{"compound": "Sr2OI2", "space_group": "Ibam", "method": "HSE06@PBE", "theoretical smallest direct gap [eV]": 4.396}
{"compound": "thallium chloride TlCl", "space_group": "Fm-3m", "system": "+0.75% uniaxial strain along [001]", "expt.": "unstrained TlCl (Pm-3m): smallest direct gap 3.42 eV", "method": "PBEsol", "theoretical smallest direct gap [eV]": 2.428}
{"compound": "β-Ga2Se3", "expt.": "band gap 1.98 eV (β, 300 K, electrical)", "method": "HSE06@PBE", "theoretical smallest direct gap [eV]": 1.812}
{"compound": "NaLiNb2O6", "space_group": "R32", "method": "HSE06@PBE", "theoretical smallest direct gap [eV]": 4.220}
{"compound": "cubic PbCsCl3", "system": "-0.8% biaxial strain in the (001) plane", "method": "HSE06@PBE", "theoretical smallest direct gap [eV]": 2.670}
{"compound": "SnGeSi2O8", "space_group": "Cmm2", "system": "+2.4% uniaxial strain along [100]", "method": "PBEsol", "theoretical smallest direct gap [eV]": 2.272}
{"compound": "ZrSeTe", "system": "two-dimensional structure", "method": "HSE06", "theoretical smallest direct gap [eV]": 1.389}
{"compound": "Mg2SSe", "space_group": "P-4m2", "system": "+2% biaxial strain in the (001) plane", "method": "GW (G0W0@LDA)", "theoretical smallest direct gap [eV]": 4.097}
{"compound": "CaMg2PBi", "space_group": "P3m1", "system": "+3.6% biaxial strain in the (11-20) plane, other dimensions held", "method": "LAK", "theoretical smallest direct gap [eV]": 0.668}
{"compound": "sodium beryllium oxide Na2Be2O3", "space_group": "P21/c", "method": "HSE06@PBE", "theoretical smallest direct gap [eV]": 6.183}
{"compound": "otavite (CdCO3)", "space_group": "R-3c", "system": "-3.6% biaxial strain in the (10-10) plane, other dimensions held", "method": "PBE+D3", "theoretical smallest direct gap [eV]": 4.066}
{"compound": "chalcopyrite LiInTe2", "space_group": "I-42d", "system": "+3% biaxial strain in the (001) plane", "expt.": "unstrained LiInTe2 (tetragonal, I-42d): band gap 1.5 eV (direct)", "method": "PBEsol", "theoretical smallest direct gap [eV]": 1.373}
{"compound": "quartz (SiO2)", "space_group": "P3221", "system": "+2.4% biaxial strain in the (0001) plane", "expt.": "unstrained SiO2 (P42/mnm): optical gap 8.75 eV (single crystal, 290 K, optical absorption threshold)", "method": "HSE06@PBE", "theoretical smallest direct gap [eV]": 7.856}
{"compound": "layered hexagonal ScN", "expt.": "ScN (rock-salt, Fm-3m): smallest direct gap 2.1 eV", "method": "HSE06", "theoretical smallest direct gap [eV]": 2.312}
{"compound": "LuRbAsI", "space_group": "R3m", "method": "PBEsol", "theoretical smallest direct gap [eV]": 1.991}
{"compound": "ZnHg3S3Se", "space_group": "Pm", "system": "on the lattice of Cd3ZnS3Se", "method": "PBE0", "theoretical smallest direct gap [eV]": 1.653}
{"compound": "Ge2Si", "space_group": "Cmcm", "method": "GFN1-xTB (tight binding)", "theoretical smallest direct gap [eV]": 0.269}
{"compound": "willemite-II Si3N4", "system": "-1.5% biaxial strain in the (111) plane", "expt.": "unstrained Si3N4 (cubic spinel, Fd-3m): band gap 4.8 eV (powder, soft X-ray absorption and emission spectroscopy)", "method": "HSE06@PBE", "theoretical smallest direct gap [eV]": 5.654}
{"compound": "t-HfO2", "expt.": "HfO2 (phase not stated): smallest direct gap 5.9 eV", "method": "HSE03", "theoretical smallest direct gap [eV]": 6.118}
{"compound": "potassium tantalum niobium oxide K2TaNbO6", "space_group": "Pm", "system": "-2.25% biaxial strain in the (001) plane", "method": "optB88-vdW", "theoretical smallest direct gap [eV]": 2.582}
{"compound": "ZnH2O2", "system": "two-dimensional structure", "method": "r²SCAN", "theoretical smallest direct gap [eV]": 2.901}
{"compound": "silver aluminum oxide AgAlO2", "space_group": "P63/mmc", "system": "+3% biaxial strain in the (0001) plane", "method": "PBE0@PBE", "theoretical smallest direct gap [eV]": 5.011}
{"compound": "BaSrHfTiO6", "space_group": "F-43m", "system": "-0.75% biaxial strain in the (001) plane", "method": "r²SCANh", "theoretical smallest direct gap [eV]": 3.801}
{"compound": "Mo4Se3Te5", "space_group": "Pm", "method": "r²SCAN", "theoretical smallest direct gap [eV]": 0.966}
{"compound": "Pb3CaS2Se2", "space_group": "R-3m", "method": "WC", "theoretical smallest direct gap [eV]": 0.602}
{"compound": "In4Se3S", "space_group": "P3m1", "method": "GW (G0W0@PBEsol)", "theoretical smallest direct gap [eV]": 1.073}
{"compound": "PbHgSSe", "space_group": "P3m1", "system": "at 2 GPa", "method": "HSE06@PBE", "remark": "doubtful: the step to a band edge, which was taken from another method's bands, may not hold here", "theoretical smallest direct gap [eV]": 0.961}
{"compound": "chalcopyrite MgSiP2", "space_group": "I-42d", "system": "+3% biaxial strain in the (001) plane", "expt.": "unstrained MgSiP2 (chalcopyrite, I-42d): band gap 2.34 eV (UV-vis-NIR transmittance)", "method": "HSE06@PBE", "theoretical smallest direct gap [eV]": 1.778}
{"compound": "calcite-type InBO3", "space_group": "R-3c", "system": "-1.5% biaxial strain in the (0001) plane", "method": "GW (G0W0@PBE)", "theoretical smallest direct gap [eV]": 5.489}
{"compound": "In6P5As", "space_group": "C222", "system": "+3% biaxial strain in the (001) plane", "method": "HSE06@PBE", "theoretical smallest direct gap [eV]": 0.814}
{"compound": "hafnium tin oxide HfSn3O8", "space_group": "Pmmm", "method": "RPBE", "theoretical smallest direct gap [eV]": 1.123}
{"compound": "lead bromide PbBr2", "system": "two-dimensional structure", "method": "HSEsol", "theoretical smallest direct gap [eV]": 3.990}